Q: What does HSE06 give for strontium platinum oxide (Sr₄PtO₆) (R3̄c)?
A: The calculated minimum vertical gap between the valence and conduction bands is 3.96 eV.

Task: estimate the HSE06 result for LaBi2O4I (P4/mmm).
Answer: calculated minimum vertical gap between the valence and conduction bands 2.42 eV and calculated band gap including spin-orbit coupling 1.58 eV

Q: What does HSE06 give for gallium aluminum oxide (Ga₄Al₂O₉) (C2/m)?
A: The calculated minimum vertical gap between the valence and conduction bands is 4.79 eV.

Q: What does HSE06 give for sodium indium double tungstate (NaInW₂O₈) (P2/c)?
A: The calculated minimum vertical gap between the valence and conduction bands is 4.84 eV.

Task: estimate the r2SCAN result for perovskite calcium manganese oxide (Pnma).
Answer: calculated minimum vertical gap between the valence and conduction bands 1.42 eV
In the lab, CaMnO3 (Pnma) shows a band gap of 1.55 eV (onset of optical conductivity).

Q: What does HSE06 give for bismuth ruthenium oxide (BiRu₂O₆) (P3̄1m)?
A: The calculated minimum vertical gap between the valence and conduction bands is 0.68 eV.

Q: What does HSE06 give for Cl1 Ho1 Mo1 O4 (C2/m) (remark: 4f levels left out)?
A: The calculated minimum vertical gap between the valence and conduction bands is 4.14 eV and the calculated band gap including spin-orbit coupling is 3.76 eV.

Task: estimate the HSE06 result for KV3O7 (Pmmn).
Answer: calculated minimum vertical gap between the valence and conduction bands 1.60 eV

Task: estimate the HSE06 result for bismuth tantalum oxide (Bi₇Ta₃O₁₈) (C2/m).
Answer: calculated minimum vertical gap between the valence and conduction bands 3.68 eV

Q: What does HSE06 give for ordered CdSe₀.₂₅S₀.₇₅ (Pmn2₁)?
A: The calculated minimum vertical gap between the valence and conduction bands is 2.04 eV and the calculated band gap including spin-orbit coupling is 1.99 eV.

Task: estimate the HSE06 result for lithium yttrium nitride (Li₃YN₂) (Ia3̄).
Answer: calculated minimum vertical gap between the valence and conduction bands 3.32 eV and calculated band gap including spin-orbit coupling 3.01 eV

Q: What does HSE06 give for Hg4MnIn2Te8 (I-4m2)?
A: The calculated minimum vertical gap between the valence and conduction bands is 1.17 eV.

Q: What does HSE06 give for TlCd(NO2)3 (R3)?
A: The calculated minimum vertical gap between the valence and conduction bands is 3.81 eV and the calculated band gap including spin-orbit coupling is 3.60 eV.

Task: estimate the HSE06 result for AgNbO3 (C2/m).
Answer: calculated minimum vertical gap between the valence and conduction bands 3.11 eV and calculated band gap including spin-orbit coupling 3.03 eV
Experimentally, AgNbO3 (Pbcm) has a band gap of 2.8 eV (polycrystal, UV-vis absorption). Experimentally, AgNbO3 (phase not stated) has a band gap of 2.86 eV.

Q: What does HSE06 give for MgZn4O5 (P3m1)?
A: The calculated minimum vertical gap between the valence and conduction bands is 2.74 eV.
In experiments on Zn0.8Mg0.2O (alloy, Fm-3m), the smallest direct gap is 4.73 eV (film, abstract says band gap).

Q: What does HSE06 give for Bi2MgSnO6 (R3)?
A: The calculated minimum vertical gap between the valence and conduction bands is 4.48 eV and the calculated band gap including spin-orbit coupling is 3.80 eV.